Calculations on K2SrI4 (I-42d) with r2SCAN+rVV10 yield an average volume per atom of 39.3 Å3/atom.

Calculations on imiterite (Ag<sub>2</sub>HgS<sub>2</sub>) (spin-paired calculation) with r²SCAN yield an average volume per atom of 20.8 Å3/atom. Measurements on Ag2HgS2 (P21/c) find a volume of 20.34 Å³/atom (diffraction).

With r2SCAN+rVV10, we obtain for SrCaSb (P4/nmm) an average volume per atom of 33.8 Å3/atom.

With r²SCAN, we obtain for Sc<sub>2</sub>ZrAs<sub>2</sub> (P4/mbm) an average volume per atom of 19.7 Å3/atom.

Calculations on Tl<sub>2</sub>PdF<sub>6</sub> (P-3m1) with r²SCAN yield an average volume per atom of 15.9 Å3/atom.

With r²SCAN, we obtain for TlPdF<sub>6</sub> (P4<sub>2</sub>/m) an average volume per atom of 11.9 Å3/atom.

Calculations on Ca<sub>2</sub>RhNbO<sub>6</sub> (P2<sub>1</sub>/c) with r²SCAN yield an average volume per atom of 11.8 Å3/atom.

Calculations on Ag<sub>5</sub>Bi<sub>3</sub>S<sub>7</sub> (R3m) with PBE yield an average volume per atom of 22.2 Å3/atom.